Calculated properties

crystal & space group & system & method & remark & result & observed \\
\hline
Zr$_{4}$Al$_{2}$CN & P$\bar{3}$m1, no. 164 & +2.4% biaxial strain in the (0001) plane, other dimensions held & PET-OMAD-S (machine-learned potential) & - & energy relative to the unstrained cell 17.22 meV/atom; mean in-plane stress, positive in tension 6.596 GPa & - \\
BaFeCoAs$_{2}$ (barium iron cobalt arsenide) & I$\bar{4}$m2, no. 119 & +1% biaxial strain in the (001) plane & DFT-PBE & - & strain normal to the (001) plane -1.087 % & - \\
Co$_{2}$RuO$_{4}$ (cobalt ruthenium oxide) & Imma, no. 74 & +1% uniaxial strain along [010] & DFT-PBE & - & volume 10.2 Å³ per atom & - \\
SnGeO2 & Imma & - & SCAN & doubtful: it includes the strain energy of another functional's geometry & energy relative to the P4/nmm order -12.96 meV/atom & - \\
Ag3Ni2In & P-6m2 & - & rSCAN & - & density of states within about 0.2 eV of the Fermi level 0.582 states/eV per atom & - \\
ScNbO$_{4}$ (scandium niobium oxide) & Cmmm, no. 65 & - & DFT-PBE & - & computed smallest direct gap 2.216 eV & ScNbO4 (monoclinic wolframite-type, P2/c): band gap = 4.8 eV (powder, UV-vis diffuse reflectance) \\
TiMoH & Amm2 & -2.4% biaxial strain in the (001) plane & DFT-PBEsol & - & lattice constant a 4.033 Å; lattice constant b 3.301 Å; lattice constant c 4.969 Å; density 7.270 g/cm³; mean distance to the nearest neighbour 1.894 Å; shortest distance from H to its first shell of neighbours 1.781 Å & - \\
NaKHgTe$_{2}$ (sodium potassium mercury telluride) & P$\bar{4}$m2, no. 115 & - & PBE+D3(BJ) & doubtful: it includes the strain energy of another functional's geometry & energy of formation -0.43 eV per atom & - \\
Al3P2As & Imm2 & - & PET-OMat-S (machine-learned potential) & - & bulk modulus 77 GPa & - \\
VNbCN & R3m, no. 160 & -0.8% biaxial strain in the (0001) plane & DFT-r2SCAN & - & volume 9.9 Å³ per atom & - \\
Hf$_{2}$ZrSe$_{6}$ (hafnium zirconium selenide) & P$\bar{3}$m1, no. 164 & - & DFT-PBE & - & density 7.202 g/cm³; mean distance to the nearest neighbour 2.831 Å; lattice constant a 4.649 Å; lattice constant c 11.36 Å; mean distance from the Se site to its 4 nearest neighbours 2.844 Å & - \\
BaTi$_{2}$SnO$_{6}$ (barium titanium tin oxide) & P4/mmm, no. 123 & on the lattice of SrTi2SnO6 & SCAN & doubtful & hole mass (harmonic mean over directions) 0.827 m_e & - \\
Pb$_{2}$AlBiO$_{6}$ (lead aluminum bismuth oxide) & Fm$\bar{3}$m, no. 225 & at 4 GPa & r2SCAN+rVV10 & - & computed band gap 0.79 eV & - \\
Ga$_{5}$AlAs$_{6}$ (gallium aluminum arsenide) & P3m1, no. 156 & -1.2% biaxial strain in the (0001) plane & DFT-PBEsol & - & hole mass (harmonic mean over directions) 0.103 m_e; energy relative to the unstrained cell 3.621 meV/atom; mean in-plane stress, positive in tension -2.041 GPa & - \\
GeSiO4 & P63 & - & DFT-PBE & - & lowest optical phonon at the zone centre (negative if imaginary) -68.70 cm⁻¹ & - \\
MoO$_{3}$ (molybdenum oxide) & - & two-dimensional crystal, -1% biaxial strain in its plane & DFT-PBEsol & - & ionization potential 8.43 eV & - \\